First-principles data

| Crystal | Space group | System | Theory | Result | observed |
|---|---|---|---|---|---|
| monoclinic Bi2Ba2O5 | P21/c | uniaxially strained by +1.5% along [010] | r²SCAN | lattice parameter a 7.383 Å; b-axis lattice constant 7.655 Å; lattice parameter c 6.092 Å; density 7.570 g/cm^3; mean nearest-neighbor separation 2.218 Å; minimum distance from Ba to its nearest neighbors 2.601 Å | Bi2Ba2O5 (P21/c): a = 7.341, b = 7.579, c = 6.072 Å (synchrotron X-ray and neutron powder diffraction, on the paper's own axes) |
| 1T-hafnium diselenide | - | - | r2SCAN+D3(BJ) | lattice parameter a 3.744 Å; lattice parameter c 6.200 Å; density 7.425 g/cm^3; mean nearest-neighbor separation 2.662 Å | a = 3.748, c = 6.159 Å (octahedral coordination), density = 7.46 g/cm³ |
| monoclinic Ni2Ru3Mo5 | Cm | - | r²SCAN | lattice parameter a 9.992 Å; b-axis lattice constant 2.703 Å; lattice parameter c 10.38 Å; density 10.69 g/cm^3; mean nearest-neighbor separation 2.589 Å; angle β between the conventional lattice vectors a and c 93.50 deg | - |
| triclinic C6H8N10O10 | P-1 | +1% equibiaxial strain in (001) | HSE06+D3 | lattice parameter a 6.776 Å; b-axis lattice constant 6.825 Å; lattice parameter c 8.097 Å; density 1.823 g/cm^3; mean nearest-neighbor separation 1.203 Å; minimum distance from H to its nearest neighbors 1.021 Å | C6H8N10O10 (P-1): a = 6.713, b = 6.77, c = 8.138 Å (173 K, X-ray diffraction, on the paper's own axes) |
| hexagonal cadmium telluride | - | - | r²SCAN | lattice parameter a 4.632 Å; lattice parameter c 7.597 Å; density 5.647 g/cm^3; mean nearest-neighbor separation 2.840 Å; minimum distance from Cd to its nearest neighbors 2.840 Å; longest center-to-vertex distance in the Cd coordination polyhedron 2.844 Å | a = 4.57, c = 7.47 Å, density = 5.9 g/cm³ (wurtzite, 300 K) |
| monoclinic PtVSe3Te | Cm | +2% equibiaxial strain in (100) | r2SCAN+D3(BJ) | lattice parameter a 12.91 Å; b-axis lattice constant 3.749 Å; lattice parameter c 6.170 Å; density 7.551 g/cm^3; mean nearest-neighbor separation 2.497 Å; minimum distance from Te to its nearest neighbors 2.640 Å | - |
| monoclinic Pb5S2Se2Te | C2/m | uniaxially strained by -0.75% along [010] | HSE | lattice parameter a 13.74 Å; b-axis lattice constant 6.157 Å; lattice parameter c 9.722 Å; density 7.893 g/cm^3; mean nearest-neighbor separation 2.974 Å; minimum distance from S to its nearest neighbors 2.907 Å | - |
| monoclinic GaAs5 | Cc | - | rev-vdW-DF2 | lattice parameter a 9.674 Å; b-axis lattice constant 11.28 Å; lattice parameter c 5.788 Å; density 5.200 g/cm^3; mean nearest-neighbor separation 2.487 Å; angle β between the conventional lattice vectors a and c 116.0 deg | - |
| Ta8Co | I4/mmm | -1% biaxial strain in the (001) plane | r²SCAN | lattice parameter a 9.536 Å; lattice parameter c 3.356 Å; density 16.40 g/cm^3; mean nearest-neighbor separation 2.768 Å; minimum distance from Co to its nearest neighbors 2.750 Å; longest center-to-vertex distance in the Co coordination polyhedron 2.750 Å | - |
| orthorhombic PuGe | Pnma | +0.5% equibiaxial strain in (100) | GGA-PBEsol | lattice parameter a 8.409 Å; b-axis lattice constant 4.002 Å; lattice parameter c 5.275 Å; density 11.85 g/cm^3; mean nearest-neighbor separation 2.787 Å; minimum distance from Pu to its nearest neighbors 2.946 Å | - |
| Co4CuAg | P4/mmm | - | r²SCAN | lattice parameter a 2.600 Å; lattice parameter c 10.75 Å; density 9.309 g/cm^3; mean nearest-neighbor separation 2.456 Å | - |
| orthorhombic Ni2CoRu | Imm2 | uniaxially strained by +0.75% along [001] | GGA-PBEsol | lattice parameter a 2.509 Å; b-axis lattice constant 8.160 Å; lattice parameter c 4.413 Å; density 10.20 g/cm^3; mean nearest-neighbor separation 2.496 Å; minimum distance from Co to its nearest neighbors 2.494 Å | - |
| rhombohedral SnZrNi2O6 | R3 | ferromagnetic order | r²SCAN | lattice parameter a 5.224 Å; lattice parameter c 14.19 Å; density 6.289 g/cm^3; mean nearest-neighbor separation 2.039 Å | - |
| tetragonal Pt3Ge | I4/mcm | - | r²SCAN | lattice parameter a 5.536 Å; lattice parameter c 7.990 Å; density 17.85 g/cm^3; mean nearest-neighbor separation 2.565 Å; minimum distance from Ge to its nearest neighbors 2.498 Å; longest center-to-vertex distance in the Ge coordination polyhedron 3.134 Å | - |
| tetragonal Zn4Sr2GeSi3 | P-4m2 | +1% equibiaxial strain in (001) | r²SCAN | lattice parameter a 4.344 Å; lattice parameter c 10.44 Å; density 5.004 g/cm^3; mean nearest-neighbor separation 2.668 Å; minimum distance from Ge to its nearest neighbors 2.587 Å; longest center-to-vertex distance in the Ge coordination polyhedron 2.587 Å | - |
| tetragonal BiZnSrF | P4/nmm | +0.5% equibiaxial strain in (001) | r²SCAN | lattice parameter a 4.390 Å; lattice parameter c 9.492 Å; density 6.915 g/cm^3; mean nearest-neighbor separation 2.670 Å; minimum distance from Sr to its nearest neighbors 2.534 Å; longest center-to-vertex distance in the Sr coordination polyhedron 2.534 Å | - |